First-principles data

We ran vdW-DF on BaSrAsBr in R3m and found that its lowest zone-center optical phonon frequency (negative if imaginary) is 54.14 cm⁻¹.
We ran HSE06 hybrid DFT on Ti8Al2BiSb in P-1 and found that its mean atomic volume is 17.4 A^3/atom.
When lanthanum yttriate (LaYO3) in P63/mmc is calculated with HISS+SOC, the theoretical E_g is 5.59 eV.
When InScCu4 in F-43m is calculated with r2SCAN meta-GGA, the crystal density is 7.968 g/cm³, the mean nearest-neighbour distance is 2.621 Å, the length of lattice vector a is 7.014 Å and the avg. NN distance at the Sc site (16 neighbors) is 2.940 Å.
We ran GGA-PBEsol on NbW3 in Immm (at 8 GPa) (remark: without LO-TO splitting) and found that its highest phonon wavenumber at q = 0 (without LO–TO splitting) is 275 cm⁻¹.
We ran PBE0-1/3 on MgCd3SeTe3 in Pmm2 (+1% uniaxial strain along [010]) and found that its theoretical smallest valence-to-conduction band gap at the same k-point is 2.935 eV.
When KIrSe2 in P-3m1 is calculated with AM05, the E_f is -0.60 eV per atom.
We ran rev-vdW-DF2 on RbTlCuAuI4 in C2 (-1% uniaxial strain along [100]) and found that its energy difference ΔE with respect to the unstrained lattice is 0.300 meV/atom and its longitudinal stress in uniaxial tension (+) or compression (−) is -0.256 GPa.
We ran LAK on Al2BN2P in Imm2 (remark: doubtful: it includes the strain energy of another functional's geometry) and found that its E_f is -0.91 eV per atom.
When AgCuGa2O4 in P-6m2 (-1.2% biaxial strain in the (0001) plane) is calculated with HSE06 hybrid DFT, the mean atomic volume is 11.3 A^3/atom.
We ran HSE06 hybrid DFT on CaMnF6 in R-3 (+1% biaxial strain in the (0001) plane) and found that its theoretical E_g is 5.62 eV.
We ran rSCAN on La2GeTiO6 in R-3 (remark: doubtful) and found that its hole effective mass (harmonic mean over directions) is 0.608 m_e.
When Ti3Te in Cmcm is calculated with DFT-LDA, the theoretical E_g is 0.00 eV.
When Sc2VZnN in P4/mmm is calculated with r2SCAN meta-GGA, the near-Fermi-level density of states (DOS, window half-width ≈ 0.2 eV) is 0.424 states/eV per atom, the spin polarization near E_F is -24.11 %, the largest local spin magnetic moment μ_spin is 1.433 μ_B, the intraband plasma frequency ω_p (isotropic average) is 2.462 eV, the unscreened plasma energy in the basal plane is 2.156 eV and the ħω_p,c is 2.980 eV.
When InGa2BP4 in R3m (+1% biaxial strain in the (0001) plane, other dimensions held) is calculated with HISS, the theoretical E_g is 1.23 eV.
We ran BEEF-vdW on Sc3CoIn2 in P4/mmm (+2.4% biaxial strain in the (110) plane) and found that its mean atomic volume is 21.0 A^3/atom.
We ran r2SCAN meta-GGA on Si6GeC5 in P31m (remark: without LO-TO splitting) and found that its highest phonon wavenumber at q = 0 (without LO–TO splitting) is 812 cm⁻¹.
When Ag3CuCl4 in I-42m (+3.6% biaxial strain in the (100) plane, other dimensions held) is calculated with MACE-MPA-0 (machine-learned potential), the energy difference ΔE with respect to the unstrained lattice is 13.77 meV/atom and the avg. in-plane stress (+ = tension) is 2.199 GPa.
When ordered AlP0.2Sb0.8 in R3m is calculated with vdW-DF2 (remark: doubtful: the gap is so narrow that the bands may be crossed or inverted), the theoretical E_g is 0.04 eV.
When gallium sesquioxide (Ga2O3) in R3m (-0.5% biaxial strain in the (0001) plane) is calculated with GGA-PBEsol, the mean atomic volume is 10.2 A^3/atom. In the lab, unstrained Ga2O3 (C2/m) shows a volume of 10.44 Å³/atom (273 K, diffraction).
We ran PET-OMAD-S (machine-learned potential) on La3GeSeS in C2 and found that its mean atomic volume is 27.4 A^3/atom.
When Ag5Pd in R32 is calculated with GGA-PBEsol, the near-Fermi-level density of states (DOS, window half-width ≈ 0.2 eV) is 0.287 states/eV per atom.
We ran PET-OMat-S (machine-learned potential) on Zr4Si2CN in P-3m1 and found that its lowest zone-center optical phonon frequency (negative if imaginary) is 74.74 cm⁻¹.
When Cd2ZnS2Te in P3m1 is calculated with HSE06 hybrid DFT, the compression modulus is 52 GPa.
We ran PBE0-1/3 on high-cristobalite aluminium orthophosphate and found that its theoretical smallest valence-to-conduction band gap at the same k-point is 8.769 eV.
We ran GGA-PBEsol on sodium lanthanum disulfide (NaLaS2) in R-3m and found that its theoretical E_g is 2.46 eV.
When InGa4AlN6 in P3m1 is calculated with GGA-PBEsol, the theoretical E_g is 1.02 eV.
When Y2BiO2 in I4/mmm (+1.2% biaxial strain in the (100) plane) is calculated with r2SCAN meta-GGA, the near-Fermi-level density of states (DOS, window half-width ≈ 0.2 eV) is 0.118 states/eV per atom, the energy difference ΔE with respect to the unstrained lattice is 1.532 meV/atom and the avg. in-plane stress (+ = tension) is 1.147 GPa.
When In3Al2P4N in Imm2 is calculated with PET-OMAD-S (machine-learned potential), the Hill shear modulus is 36.44 GPa, the Young's modulus E in the Hill approximation is 95.42 GPa, the VRH Poisson's ratio is 0.309, the hardness (Vickers, empirical estimate) is 5.502 GPa, the polycrystalline longitudinal sound velocity is 5.554 km s⁻¹ and the polycrystalline transverse sound velocity is 2.918 km s⁻¹.
We ran r2SCAN meta-GGA on Ti2Hf2CN3 in Imm2 and found that its electron-phonon coupling constant λ is 0.584 and its electronic MFP λ_e (T = 300 K) is 4.730 nm.
We ran HSE06 hybrid DFT on Sn3PtS6Se2 in P3m1 and found that its theoretical E_g is 0.99 eV.
When Zr3NbC2N2 in P-6m2 is calculated with r2SCAN meta-GGA, the near-Fermi-level density of states (DOS, window half-width ≈ 0.2 eV) is 0.356 states/eV per atom.